Computed values

YHf2N3 [P-3m1], +2% uniaxial strain along [0001], other dimensions held by mBEEF => density of states within about 0.2 eV of the Fermi level 0.247 states/eV per atom, energy relative to the unstrained cell 6.283 meV/atom, uniaxial stress, positive in tension 8.531 GPa
Fe2 Ni1 W1 [P4/mmm], at 2.5 GPa by DFT-PBEsol => volume 11.3 Å³ per atom
Ag1 Al1 Sc2 [P4/mmm] by DFT-HSE06 => formation energy -0.40 eV per atom
Ag6 F8 Sr1 [R3̄] by DFT-PBEsol (remark: doubtful: it relaxed to a cell whose proportions differ from the given one's by over 8%) => static dielectric constant 11.9
Ag3 Cu1 [P6̄m2] by EAM (force field) => volume 16.1 Å³ per atom
Au1 Ca2 Co3 [R3̄m], biaxial ε_∥ = +2%, (101̄0) plane by DFT-HSE06 => computed band gap 0.00 eV
In1 N4 Sc2 Y1 [Cmmm], biaxial ε_∥ = +1%, (001) plane by DFT-r2SCAN => energy relative to the unstrained cell 2.959 meV/atom, mean in-plane stress, positive in tension 4.005 GPa
rhombohedral V₂O₃, +1.6% strain applied along the [0001] axis by DFT-r2SCAN (remark: doubtful: two programs disagree under PBEsol) => spin polarisation near the Fermi level 100 %
Li3 Te4 V1 [P4̄3m] by RS-DDH => computed band gap 2.45 eV
In3AlAs2Sb2 [Cmm2], +0.5% uniaxial strain along [010] by BEEF-vdW (remark: doubtful: differences from other cells or methods may come from unequal k-meshes, smearings or other settings; without LO-TO splitting) => highest zone-center phonon frequency 290 cm⁻¹
Ni3N [P-6m2] by RPA@PBEsol (remark: doubtful: it includes the strain energy of another functional's geometry) => formation energy 0.30 eV per atom [measured: Ni3N (P6322): formation enthalpy 0.85 kJ/mol (298 K)]
YScN2 [C2/m] by DFT-PBEsol => formation energy -1.89 eV per atom
Au1 Br1 Cl1 I1 Na4 [P2/m], +1.6% strain applied along the [001] axis by DFT-r2SCAN => static dielectric constant 7.3
Sn2Se3S [C2] by PET-OMat-S+D3(BJ) (machine-learned potential) (remark: doubtful: it relaxed to a cell whose proportions differ from the given one's by over 8%) => bulk modulus 19 GPa
RbCaSbCl6 [P312] by DFT-r2SCAN => formation energy -1.88 eV per atom
PbCd2SeTe2 [Cm], +1.5% uniaxial strain along [010] by DFT (LDA) => computed smallest direct gap 1.354 eV
Cu1 Ga1 La1 Pd1 [R3m] by DFT-r2SCAN => formation energy -0.60 eV per atom
Ga2 Pt2 Rh1 [P3̄m1] by DFT (LDA) => bulk modulus 195 GPa
K2 Li2 Se4 Ti1 [C222], strained +2.25% in shear between [100] and [001] by DFT-r2SCAN => mean distance to the nearest neighbour 2.666 Å, shortest distance from K to its first shell of neighbours 3.487 Å, longest distance from K to its first shell of neighbours 3.989 Å
In1 La1 O3 [P6₃/mmc] by r²SCANh => computed smallest direct gap 3.793 eV
Pd1 V5 [Cmmm], fixed Nb₅Pd cell by MACE-MPA-0 (machine-learned potential) (remark: without LO-TO splitting) => highest zone-center phonon frequency 155 cm⁻¹
P1 Pd1 Sc1 [F4̄3m] by vdW-DF-cx => bulk modulus 129 GPa
O1 Ti6 [P3̄1m], +2.4% strain applied along the [0001] axis by r²SCAN-L => density of states within about 0.2 eV of the Fermi level 0.794 states/eV per atom, energy relative to the unstrained cell 6.274 meV/atom, uniaxial stress, positive in tension 5.466 GPa
Cd4 Mg2 S1 Se4 Te1 [C2/m], biaxial ε_∥ = -0.75%, (001) plane by SevenNet-l3i5 (machine-learned potential) => energy relative to the unstrained cell 0.814 meV/atom, mean in-plane stress, positive in tension -0.751 GPa
BSi2As [I-42d] by SevenNet-0 (machine-learned potential) (remark: without LO-TO splitting) => highest zone-center phonon frequency 647 cm⁻¹
Ag2 Al3 Li1 O6 [C2/m], fixed LiAg₂Ga₃O₆ cell by optB88-vdW => computed smallest direct gap 1.936 eV
As3 Y2 Zr1 [I4/mmm] by DFT-PBEsol (remark: without LO-TO splitting) => highest zone-center phonon frequency 231 cm⁻¹
beta-HgS, +0.5% strain applied along the [001] axis by PET-MAD-S 1.6+D3(BJ) (machine-learned potential) => volume 25.7 Å³ per atom [measured: unstrained HgS (F-43m): volume 25.05 Å³/atom (diffraction)]
Hg2 Mg3 S4 Se1 [R3m] by mBEEF => mean electron effective mass 0.17 electron masses
Ca1 Cu1 Se3 Y1 [Cmcm] by DFT-PBEsol => volume 22.3 Å³ per atom
WMo3Se8 [P-6m2], -1.5% uniaxial strain along [11-20] by AK13 => computed smallest direct gap 1.297 eV
chalcostibite CuSbS₂, at 4 GPa by sX-LDA => computed smallest direct gap 1.694 eV [measured: CuSbS2 (Pnma) at ambient pressure: smallest direct gap 1.45 eV (powder, diffuse reflectance)]